zinc silicate phase II
functional: HSE
average volume per atom: 11.5 Å3/atom
experimental value: Zn2SiO4 (R-3): volume = 12.42 Å³/atom (diffraction)

ordered Sr₀.₅Ca₀.₅RhIn₄ (space group Pmm2, no. 25)
functional: r²SCAN
average volume per atom: 23.6 Å3/atom

layered perovskite LaLiTiO₄, 9 GPa
functional: r²SCAN
a: 3.675 Å
cell parameter along the c axis: 12.36 Å
crystallographic density Dx: 5.129 g/cm^3
mean distance to the closest neighbouring atom: 1.963 Å
average Li-site bond length (first coordination sphere): 1.791 Å
experimental value: LaLiTiO4 (P4/nmm) at ambient pressure: a = 3.772, c = 12.083 Å (diffraction)

Nb₂MnCu₉ (space group P4/mmm, no. 123), using the Nb₂MnPt₉ cell parameters
functional: GGA-PBEsol
computed electronic band gap: 0.00 eV

Pt5Cu (space group Cmmm)
functional: DFT-LDA
reflectivity R(λ = 589 nm): 74.97 %
refractive index n (λ = 589 nm): 2.073
k at 589 nm: 4.867
refractive index n (λ = 193 nm): 1.622
k at 193 nm: 1.321

ZrPdSi (space group Pnma, no. 62), 2 GPa
functional: HISS
average volume per atom: 16.0 Å3/atom

ordered TiW₀.₅Mo₀.₅Co₄ (space group P3m1, no. 156)
functional: r²SCAN+rVV10
remark: doubtful
average volume per atom: 12.2 Å3/atom

Mg₅Ag₆Al (space group Immm, no. 71), using the Mg₅Ag₆In cell parameters
functional: GGA-PBEsol
DOS within ~0.4 eV of EF: 0.273 states/eV per atom
Hill shear modulus: 27.85 GPa
aggregate Young's modulus Y (VRH): 73.31 GPa
Hill-averaged Poisson ratio: 0.316
longitudinal sound speed in the polycrystalline material: 4.101 km/s
S-wave velocity of the polycrystalline material: 2.126 km/s